Simulation summary

With PBEsol, we obtain for TiV2TaSi4 (Pmm2, no. 25) (remark: doubtful) an a of 2.975 Å, a unit-cell edge length b of 7.986 Å and a c of 4.741 Å. Calculations on the (11-20) surface plane of magnesium dioxide (MgO2) (R-3m, no. 166) (6.3 Å thick) with PBEsol yield a mean nearest-neighbour distance of 1.653 Å, a slab thickness d between the centres of the outermost atoms of 4.695 Å and a shortest nearest-neighbor distance of 1.472 Å. With revPBE+D3, we obtain for Ga5As4Sb (Cm) a computed HOMO-LUMO gap of 0.030 eV. Calculations on a 2D sheet of antimony(III) selenide (Sb2Se3) (Pnma, no. 62) (layer count 4) with LDA yield a computed band gap Eg of 0.7 eV. Experiment gives bulk Sb2Se3 (Pnma) a band gap of 1.2 eV (300 K). Calculations on In substituting for Zn (site 1 of 3) in MgZn3O4 (P3m1) (16.7% In) with PBE (remark: doubtful) yield a total magnetic moment per cell of 0.120 Bohr magnetons and a largest on-site spin moment of 0.029 Bohr magnetons. Calculations on Fe3Rh3Si2Ge (P-6, no. 174) with PBEsol yield an electronic density of states near the Fermi level (within about 0.4 eV) of 0.836 states/eV per atom, a spin polarization near the Fermi level of -58.77 % and a largest on-site spin moment of 2.566 Bohr magnetons. With LDA, we obtain for a 2D sheet of ordered W0.5Mo0.5Se2 (C2/m, no. 12) (layer count 2) an ionization potential of 5.3 eV. Calculations on a neutral H interstitial in Hf5CN4 (R-3m) (30-atom cell) with PBE yield an electronic density of states near the Fermi level (within about 0.4 eV) of 0.250 states/eV per atom. With PET-OMat-S (machine-learned potential), we obtain for Na6ZnSe3S (P63mc, no. 186) a C44 of 12.09 GPa, a maximum phonon frequency at Γ (simulation cell) of 266.1 cm^-1, an energy relative to the composition-weighted average of Na6ZnSe4 and Na6ZnS4 in their P63mc forms of 1.871 meV per atom, a ν_VRH of 0.312, an isotropic aggregate VP of 3.778 km s⁻¹ and a shear sound speed (polycrystalline) of 1.976 km s⁻¹. With PBE, we obtain for the thortveitite-type magnesium diarsenate (110) surface (10.2 Å thick) an electron affinity χ of 4.2 eV. With optB88-vdW, we obtain for the WC-type niobium mononitride (11-20) surface (P-6m2, no. 187) (7.3 Å thick) (remark: doubtful: it includes the strain energy of another functional's geometry) a surface energy of 3.2 J/m2. With HSE06@PBE, we obtain for the cubic sodium tetrathioantimonate (001) surface (14.2 Å thick) a computed direct gap Eg,dir of 3.131 eV. Calculations on Al2Ga2SbAs3 (Cmm2, no. 35) with GFN1-xTB (tight binding) yield an isotropic aggregate VP of 4.371 km s⁻¹, a shear sound speed (polycrystalline) of 2.164 km s⁻¹ and a Debye temperature from elastic constants of 250.9 K. With PBE+D3(BJ), we obtain for Sn3PbI8 (P-3m1, no. 164) an orientationally averaged effective hole mass (harmonic average) of 0.685 m_0, a modulus of rigidity (Hill average) of 7.31 GPa, a VRH Young's modulus of 18.70 GPa, a C11 of 28.48 GPa, a C12 of 8.68 GPa and a C13 of 8.85 GPa. With PBEsol, we obtain for a neutral vacant Ca site (Va_Ca) in CaMgTe2 (P3m1, no. 156) (in-plane strain: +1.2% biaxial, plane: (0001), cell size: 36 atoms, μi = μi(pure element)) a ΔEf of 4.8 eV. With PBE0@PBE, we obtain for a (10-10) film of ZnSe (about 10 Å thick, with O for the outermost Se) a computed band gap Eg of 2.6 eV. With WC, we obtain for Zn2SnSiN4 (Pc, no. 7) an orientationally averaged effective hole mass (harmonic average) of 0.521 m_0. With PBE, we obtain for a film with its surfaces parallel to the (111) planes of strontium difluoride (SrF2) (about 10 Å thick, with chlorine in place of the outermost fluorine) a mean nearest-neighbour distance of 2.611 Å, a thickness between the outermost atoms of 9.951 Å and a substituent–host NN distance in the slab of 2.862 Å. Calculations on a sheet of InGaSe2 (P63mc) (3 layers) with rSCAN (remark: doubtful) yield an ionization potential of 5.4 eV. With HSE06+D3(BJ), we obtain for wurtzite CuCl (P63mc) a computed direct gap Eg,dir of 2.382 eV. In experiments on CuCl (F-43m), the band gap is 3.4 eV (4 K). With r²SCAN, we obtain for a neutral vacant Si site (Va_Si) (site 2 of 2) in Hf2IrPtSi2 (Pmc21, no. 26) (periodic cell with 24 atoms) an electronic density of states near the Fermi level (within about 0.4 eV) of 0.449 states/eV per atom. Calculations on a neutral vacant Si site (Va_Si) (site 2 of 2) in ordered Sr0.75Ca0.25Si2 (R32, no. 155) (periodic cell with 24 atoms) with r²SCAN yield an avg. 1NN radial relaxation around the defect (+ outward, − inward) of -0.032 Å and a greatest distance moved by any host atom of 0.406 Å. Calculations on the Sc2AlN3 (001) surface (Immm, no. 71) (9.2 Å thick) with LAK yield an ionization potential of 3.6 eV. Calculations on Sc6MgCdC2 (Fm-3m) with SCAN (remark: doubtful: it includes the strain energy of another functional's geometry) yield an energy relative to the composition-weighted average of Sc3CdC and Sc3MgC in their Pm-3m forms of 11.46 meV per atom. Calculations on NbV2C3 (Immm, no. 71) with PBE yield an electronic density of states near the Fermi level (within about 0.4 eV) of 0.563 states/eV per atom and an energy relative to the composition-weighted average of NbC and VC in their Fm-3m forms of 58.49 meV per atom. Calculations on the SnSi2CGe2 (010) surface (Cm, no. 8) (7.4 Å thick) with PBE+D3(BJ) yield a computed direct gap Eg,dir of 0.396 eV. Calculations on neutral interstitial Cs (Cs_i) in CsB3C5 (Amm2, no. 38) (36-atom host supercell, chemical potentials taken from the elemental phases) with PBEsol yield a ΔEf of -1.2 eV. With LDA, we obtain for a 2D sheet of 2H-niobium disulphide (P63/mmc, no. 194) (layer count 3) an electron work function of 6.3 eV. With r²SCAN, we obtain for the Cs2TaCl6 (111) surface (Fm-3m, no. 225) (18.4 Å thick) a computed band gap Eg of 0.0 eV. Calculations on Ga2Al2SiO8 (C2/m) with MACE-MPA-0+D3(BJ) (machine-learned potential) yield a formation energy per atom of -2.7 eV atom⁻¹. With PBE, we obtain for the (010) surface plane of zirconium orthogermanate (ZrGeO4) (Cmmm, no. 65) (16.7 Å thick) (remark: doubtful: it includes the strain energy of another functional's geometry) a surface energy of 1.0 J/m2. With vdW-DF-C09, we obtain for the hcp elemental silver (0001) surface (P63/mmc, no. 194) (4.7 Å thick) an electronic density of states near the Fermi level (within about 0.2 eV) of 0.288 states/eV per atom.